Simulation summary

Q: What does HSEsol give for YAl<sub>3</sub>C<sub>3</sub> (space group P6<sub>3</sub>/mmc, no. 194)?
A: The calculated maximum bandgap in the neighbourhood of the Fermi energy is 0.552 eV and the calculated energy gap between occupied and unoccupied states is 0.552 eV.

Q: What does GW (G₀W₀@r²SCAN) give for Se<sub>Te</sub> (next to 4 Y) in SrY<sub>2</sub>Te<sub>4</sub> (space group Cmcm, no. 63) (on 1 of 16 sublattice sites)?
A: The calculated maximum bandgap in the neighbourhood of the Fermi energy is 1.311 eV and the calculated energy gap between occupied and unoccupied states is 1.311 eV.

Q: What does BLYP give for Sb<sub>As</sub> in chalcopyrite magnesium silicon arsenide (on 1 of 32 sublattice sites)?
A: The calculated maximum bandgap in the neighbourhood of the Fermi energy is 1.383 eV and the calculated energy gap between occupied and unoccupied states is 1.383 eV.
In the lab, undoped MgSiAs2 (I-42d) shows an optical gap of 1.83 eV (at an unstated temperature).

Q: What does HSE06 give for Cl<sub>S</sub> (site 5 of 6) in HgZn<sub>5</sub>S<sub>6</sub> (space group P3m1, no. 156) (on 1 of 24 sublattice sites)?
A: The calculated maximum bandgap in the neighbourhood of the Fermi energy is 1.724 eV and the calculated energy gap between occupied and unoccupied states is 0.000 eV.